Calculated properties

Formula & Space group & System & Theory & Remark & Volume [A^3/atom] & measured \\
\hline
Sn$_3$S$_2$I$_2$ & C2/m, no. 12 & - & rVV10 & - & 34 & - \\
Ti$_2$LaKO$_6$ & Imm2, no. 44 & - & r2SCAN+D3(BJ) & - & 12 & - \\
Lu2ZrRh & P4/mmm & - & r2SCAN meta-GGA & - & 22 & - \\
cubic perovskite potassium magnesium trifluoride & - & - & DFT-LDA & - & 12 & volume = 12.67 Å³/atom (diffraction) \\
CrMn2Ni & Fm-3m & +1.2% biaxial strain in the (001) plane & r2SCAN meta-GGA & - & 14 & - \\
Cr3Si-type PtV$_3$ & - & - & BLYP & - & 14 & volume = 13.89 Å³/atom (diffraction) \\
AlAu$_2$Pt & I$\bar{4}$m2, no. 119 & - & AM05 & - & 16 & - \\
Cd3SeTe2 & P63mc & - & r2SCAN+D4 & - & 33 & - \\
chalcopyrite CdGeP2 & I-42d & -0.5% biaxial strain in the (001) plane & DFT (PBEsol) & - & 22 & unstrained CdGeP2 (I-42d): volume = 22.15 Å³/atom (diffraction) \\
MgCrCl6 & R-3 & - & MACE-MPA-0 (machine-learned potential) & - & 22 & - \\
L12 CdPt$_3$ & - & -1.6% biaxial strain in the (001) plane & r2SCAN+SOC & - & 16 & - \\
HgAsP & R3m, no. 160 & - & MACE-MPA-0 (machine-learned potential) & doubtful: it relaxed to a cell whose proportions differ from the given one's by over 8% & 29 & - \\
MoSi2-type AlAu$_2$ & - & -1% biaxial strain in the (001) plane & HSE12 & - & 16 & - \\
Ni$_2$ZrSr & P4/mmm, no. 123 & - & PET-OMat-S (machine-learned potential) & - & 20 & - \\
Sn5SSe4 & C2/m & - & HSE06 hybrid DFT & - & 27 & - \\
Ga$_2$Ge$_2$O$_7$ & C2/m, no. 12 & - & r2SCAN+D3(BJ) & - & 11 & - \\
ZnSn$_3$O$_4$ & Amm2, no. 38 & -2% biaxial strain in the (001) plane & HSE06+D3 & - & 17 & - \\
CoReGe & P6$_3$/mmc, no. 194 & - & HISS & - & 12 & - \\
CsRbGeCl4 & I4mm & +1% uniaxial strain along [110] & r2SCAN meta-GGA & - & 33 & - \\
LiPt$_2$Y & I4/mmm, no. 139 & - & BEEF-vdW & - & 18 & - \\
Sn$_5$ZrN$_8$ & R$\bar{3}$m, no. 166 & - & DFT (PBEsol) & - & 13 & - \\
barium plumbate & R$\bar{3}$, no. 148 & - & r2SCAN+rVV10 & - & 17 & BaPbO3 (C2/m): volume = 15.47 Å³/atom (diffraction) \\
MoWS$_3$Se & P3m1, no. 156 & at 2 GPa & vdW-DF3-opt1 & - & 18 & - \\
Zn$_3$HgS$_3$Te & R3m, no. 160 & - & r2SCAN meta-GGA & - & 23 & - \\